Calculated properties

[GGA-PBEsol] CoAgAl2 (P4/mmm), spins ferromagnetic: V/N = 13.7 Å^3/atom
[PET-OMat-S (machine-learned potential)] monoclinic Ti₂PtNiSi₄ (Pm): lowest zone-centre optic mode frequency (negative when imaginary) = 88.52 cm-1
[PET-OMat-S (machine-learned potential)] cubic Mg₂CuGe (F4̄3m): lowest zone-centre optic mode frequency (negative when imaginary) = 47.24 cm-1
[PET-MAD-S 1.6 (machine-learned potential)] α-cristobalite SiO2 (P43212): V/N = 14.4 Å^3/atom; vs experiment: volume = 14.35 Å³/atom (diffraction)
[GW (G₀W₀@PBE)] NaNbS2 (P63/mmc), -2.25% biaxial strain in the (0001) plane: calculated bandgap = 1.03 eV
[GGA-PBEsol] hexagonal ZnS (P6₃mc): a-axis lattice constant = 3.786 angstrom, unit cell dimension c = 43.30 angstrom, density = 4.214 g/cm^3, average nearest-neighbor distance = 2.319 angstrom, shortest center-to-vertex distance in the Zn coordination polyhedron = 2.318 angstrom, longest Zn bond length in the first coordination shell = 2.323 angstrom; vs experiment: ZnS (phase not stated): density = 4.088 g/cm³ (single crystal, 300 K)
[PET-OMat-S (machine-learned potential)] hexagonal CdPb₄S₅ (P6̄m2): V/N = 31.6 Å^3/atom
[GGA-PBE] orthorhombic Ba₂TiSnO₆ (Pmm2), -1% biaxial strain in the (001) plane: lowest zone-centre optic mode frequency (negative when imaginary) = -181.6 cm-1, ε∞ (isotropic average) = 5.132, n∞ (orientational average) = 2.265
[HSE06@PBE] AlBP2, sheet: conduction band minimum below the vacuum level = 3.29 eV
[PBE+D3(BJ)] hexagonal MoSSe (P6̄m2): V/N = 18.5 Å^3/atom
[rSCAN] KLiBi2O6 (R3) (remark: doubtful: it includes the strain energy of another functional's geometry): E_form = -1.23 eV per atom
[GGA-PBE] hexagonal AgCl (P6₃mc): calculated bandgap = 1.20 eV; vs experiment: AgCl (Fm-3m): band gap = 3.2 eV (298 K)
[PBE+D3(BJ)] phenacite-type Ge₃N₄, +1.5% biaxial strain in the (0001) plane (remark: doubtful: it includes the strain energy of another functional's geometry): E_strained − E_unstrained = 4.016 meV atom⁻¹
[GGA-PBEsol] CoAl (P63/mmc): V/N = 11.9 Å^3/atom
[GGA-PBE] rhombohedral MgZnSn₂O₆ (R3): me* = 0.23 m_e
[DFT-LDA] WZrSe4 (Pmn21): E_form = -0.78 eV per atom
[HSE06@PBE] tetragonal Pb₃S₂Se (I4/mmm), +1% biaxial strain in the (001) plane, other dimensions held: calculated bandgap = 0.62 eV
[GGA-PBE] orthorhombic NbMoO₅ (Amm2), -0.75% biaxial strain in the (001) plane (remark: doubtful): largest atomic spin magnetic moment = 0.246 Bohr magnetons
[DFT-LDA] trigonal MoVS₂Se₂ (P3m1), -1.2% biaxial strain in the (0001) plane: magnetic moment per atom = 0.09 μB per atom
[HSE06 hybrid DFT] SnSiO4 (I41/amd): calculated direct band gap = 4.136 eV
[r2SCAN+rVV10] monoclinic Ni₃PtSi₄ (Pm), +4.5% shear strain between [100] and [010]: N(E) within ~0.2 eV of EF = 0.286 states/eV per atom
[MACE-MPA-0 (machine-learned potential)] Ti5C2N3 (I4/mmm): V/N = 9.9 Å^3/atom
[rev-vdW-DF2] W2SeTe3 (P-6m2): density = 9.412 g/cm^3, average nearest-neighbor distance = 2.674 angstrom, a-axis lattice constant = 3.480 angstrom, ⟨d⟩ from the W site to its 6 NNs = 2.687 angstrom
[GGA-PBE] rhombohedral HfSiO₄ (R3̄m), +0.75% biaxial strain in the (0001) plane: V/N = 23.5 Å^3/atom; vs experiment: unstrained HfSiO4 (I41/amd): volume = 10.73 Å³/atom (diffraction)
[r2SCAN meta-GGA] α-Si₃N₄ (P31c), at 3 GPa: calculated bandgap = 5.27 eV; vs experiment: Si3N4 (P31c) at ambient pressure: optical gap = 5.6 eV (powder, diffuse reflectance edge)
[GGA-PBE] NbVN2 (Imm2): N(E) within ~0.2 eV of EF = 0.148 states/eV per atom
[WC] rhombohedral NaNbN₂ (R3̄m), +2% biaxial strain in the (0001) plane: calculated bandgap = 1.08 eV
[PET-OMat-S (machine-learned potential)] orthorhombic Pd₅CuSn₂ (Pmm2): bulk modulus B = 144 GPa
[GLLB-SC] CsCu2Br3 (Cmcm): me* = 0.39 m_e
[revPBE] Bi2InSb3S9, sheet (remark: doubtful): valence band maximum below the vacuum level = 5.67 eV
[GGA-PBEsol] rhombohedral Na₃YCl₆ (R3̄): energy per atom referenced to the P21/c structure = 3.35 meV atom⁻¹
[DFT-LDA] TiSnTaTe₆, two-dimensional crystal: E_form = -0.24 eV per atom